Ga4AgCuAs2Te4 (No. 21), at 4 GPa by DFT-HSE06 -> V/N 25.3 A^3/atom
NiAs-type AlP (P63/mmc), -1.5% biaxial strain in the (11-20) plane by DFT-HSE06 -> V/N 15.6 A^3/atom
BiS2 (C2/m) by DFT (LDA) (remark: doubtful: it relaxed to a cell whose proportions differ from the given one's by over 8%) -> V/N 25.0 A^3/atom
In$_{3}$AgFe$_{2}$ (No. 123) by DFT-PBEsol -> V/N 16.7 A^3/atom
C$_{16}$H$_{10}$HgN$_{4}$O$_{2}$ (No. 2), at a pressure of 1.5 GPa by rVV10 -> V/N 9.6 A^3/atom; vs experimental value: C16H10HgN4O2 (P-1) at ambient pressure: volume = 10.44 Å³/atom (85 K, diffraction)
ULi$_{4}$O$_{5}$ (No. 87), ε$_{biax}$ = +2.25% in the (001) plane by N12 -> V/N 10.1 A^3/atom
C$_{7}$H$_{5}$Br$_{2}$NO$_{2}$ (No. 2), at a pressure of 4.5 GPa by HSE06+D3 -> V/N 10.2 A^3/atom; vs experimental value: C7H5Br2NO2 (P-1) at ambient pressure: volume = 12.35 Å³/atom (293 K, diffraction)
GaCrMn$_{2}$O$_{6}$ (No. 146) by PET-OMat-S (machine-learned potential) -> V/N 10.5 A^3/atom
L12 PtNi3 (Pm-3m), +1% biaxial strain in the (111) plane by DFT (LDA) -> V/N 11.5 A^3/atom
Al$_{5}$W (No. 155), ε$_{biax}$ = +2% in the (10-10) plane by OFR2 -> V/N 15.5 A^3/atom
Al$_{4}$CuRu$_{2}$ (No. 166) by DFT-r2SCAN -> V/N 14.2 A^3/atom
ordered Zr$_{0.5}$Ti$_{2.5}$GaO (No. 38) by r2SCAN+D3(BJ)-ATM -> V/N 13.9 A^3/atom